Calculated properties

Mg₃CdAt₈ (space group I4̄2m) / PET-MAD-S 1.6+D3(BJ) (machine-learned potential) / volume 42.3 Å³ per atom
Hf4PtAg (space group P4/mmm) / MACE-MPA-0 (machine-learned potential) / volume 20.0 Å³ per atom
CaSiTeO₆ (space group P6̄c2), +1.5% uniaxial strain along [0001] / HSE06+BSE / binding energy of the lowest direct exciton 1.193 eV / energy of the lowest bright exciton 4.735 eV / refractive index at 589 nm with excitons 1.887
Au5Se (space group P-62m) / WC / density of states within about 0.2 eV of the Fermi level 0.186 states/eV per atom
Nb₂CN (space group Pmma) / r²SCAN+SOC / density of states within about 0.2 eV of the Fermi level 0.451 states/eV per atom
LaRu2Ge2 (space group I4/mmm) / PBEsol / volume 18.3 Å³ per atom
yttrium scandium indium nitride YSc₂InN₄ (space group Cmmm), -0.5% biaxial strain in the (001) plane / revTPSS / volume 12.6 Å³ per atom
hafnium zirconium carbide HfZr₂C₂ (space group R3̄m) / r2SCAN / density of states within about 0.2 eV of the Fermi level 0.412 states/eV per atom / Drude plasma energy (mean over directions) 3.234 eV / Drude plasma energy (in the basal plane) 3.573 eV / Drude plasma energy (along c) 2.417 eV / resistivity times mean free path, ρλ (mean over directions) 20.52 10⁻¹⁶ Ω m² / resistivity times mean free path, ρλ (in the basal plane) 16.95 10⁻¹⁶ Ω m²
cassiterite (tin dioxide), -2% uniaxial strain along [001] / HSE06 / calculated smallest direct gap 3.053 eV / energy relative to the unstrained cell 5.577 meV/atom / uniaxial stress, positive in tension -7.189 GPa [lab value: unstrained SnO2 (P42/mnm): band gap = 3.6 eV (0 K)]
CsCl-type LuPd / BLYP / volume 21.1 Å³ per atom [lab value: volume = 20.04 Å³/atom (diffraction)]
Sc-Zn-Al compound ScZn₂Al₃ (space group P6/mmm) / HSE03 / density of states within about 0.2 eV of the Fermi level 0.343 states/eV per atom
magnesium mercury sulfide MgHgS₂ (space group R3̄m), +0.5% biaxial strain in the (0001) plane / SCAN+rVV10 / volume 23.8 Å³ per atom
K2CaCdBiSb (space group I212121) / HSE06 / energy of formation -0.69 eV per atom
InB₃P₄ (space group Cm) / r²SCAN+rVV10 / density of states within about 0.2 eV of the Fermi level 0.036 states/eV per atom
Ba2Sr2AsBiO (space group Imm2) / vdW-DF3-opt2 / volume 32.3 Å³ per atom
cesium potassium aluminum hydride Cs₂KAlH₆ (space group Fm3̄m) / MS2 / hole mass (harmonic mean over directions) 7.616 m_e
ruthenium silicide RuSi₂ (space group I4/mcm) / r²SCAN+rVV10 / energy of formation -0.27 eV per atom [lab value: RuSi2 (phase not stated): formation enthalpy = -16 kcal/mol (298 K)]
full-Heusler Co₂FeAl / HSE06 / calculated band gap 0.00 eV
strontium magnesium sulfide Sr₅MgS₆ (space group C2/m), on the lattice of Ca5MgS6 / HSE06 / calculated band gap 3.08 eV
RbAgBr2 (space group R-3m), on the lattice of RbKBr2 / LDA (remark: without LO-TO splitting) / top optical phonon 94 cm⁻¹
SC16 gallium arsenide, +3% uniaxial strain along [001] / Tersoff (force field) / volume 20.8 Å³ per atom [lab value: unstrained GaAs (F-43m): volume = 22.59 Å³/atom (diffraction)]
Ga₆P₃SbAs₂ (space group Cm) / MACE-MPA-0 (machine-learned potential) / lowest optical phonon at the zone centre (negative if imaginary) 54.59 cm⁻¹
MgPb3O4 (space group P-43m) / PBEsol+D3 / energy of formation -1.34 eV per atom
barium rhodium silicide BaRh₆Si₄ (space group P6̄m2) / PBEsol (remark: without LO-TO splitting) / top optical phonon 373 cm⁻¹